Simulation summary

crystal	space group	system	experiment	method	result
orthorhombic PtSi	-	-	a = 5.595, b = 3.603, c = 5.932 Å (diffraction, on the paper's own axes), density 12.394 g/cm³ (MnP type, X-ray density)	GGA-PBE	lattice constant a 5.662 Å; lattice constant b 3.625 Å; lattice constant c 5.997 Å; density 12.04 g/cm³; mean distance to the nearest neighbour 2.438 Å; shortest distance from Pt to another atom 2.438 Å
RbLaSi4	Pmmm	-	-	GGA-PBEsol	lattice constant a 3.919 Å; lattice constant b 4.406 Å; lattice constant c 9.031 Å; density 3.586 g/cm³; mean distance to the nearest neighbour 2.686 Å
HfO2	P42/nmc	-3.6% biaxial strain in the (001) plane	unstrained HfO2 (tetragonal, P42/nmc): density 10.01 g/cm³ (high-temperature phase)	GGA-PBEsol	lattice constant a 3.442 Å; lattice constant c 5.243 Å; density 11.25 g/cm³; mean distance to the nearest neighbour 2.038 Å; shortest distance from O to its first shell of neighbours 2.038 Å; longest distance from O to its first shell of neighbours 2.622 Å
ZrW2Mo	P2/m	-	-	GGA-PBE	lattice constant a 2.842 Å; lattice constant b 4.589 Å; lattice constant c 5.341 Å; density 13.47 g/cm³; mean distance to the nearest neighbour 2.763 Å; β of the conventional cell 100.8 °
NbMoS2Se2	P3m1	-	-	rev-vdW-DF2	lattice constant a 3.312 Å; lattice constant c 25.04 Å; density 5.737 g/cm³; mean distance to the nearest neighbour 2.497 Å
omega-phase Ti	-	+1.6% biaxial strain in the (11-20) plane	unstrained Ti (α (hcp), P63/mmc): density 4.508 g/cm³ (298 K); unstrained Ti (ω, hexagonal, P6/mmm): a = 4.625, c = 2.813 Å (298 K)	LDA	lattice constant a 4.491 Å; lattice constant c 2.815 Å; density 4.920 g/cm³; mean distance to the nearest neighbour 2.639 Å; shortest distance from Ti to its first shell of neighbours 2.551 Å; longest distance from Ti to its first shell of neighbours 2.962 Å
InAlAsSb	Pmm2	-3% biaxial strain in the (100) plane	-	GGA-PBE	lattice constant a 4.454 Å; lattice constant b 4.245 Å; lattice constant c 11.95 Å; density 4.976 g/cm³; mean distance to the nearest neighbour 2.606 Å; shortest distance from As to its first shell of neighbours 2.495 Å
Pb2ZrNbO6	P4/mmm	at 10 GPa	-	GGA-PBEsol	lattice constant a 4.023 Å; lattice constant c 8.054 Å; density 8.848 g/cm³; mean distance to the nearest neighbour 2.163 Å; shortest distance from Nb to its first shell of neighbours 1.969 Å; longest distance from Nb to its first shell of neighbours 2.011 Å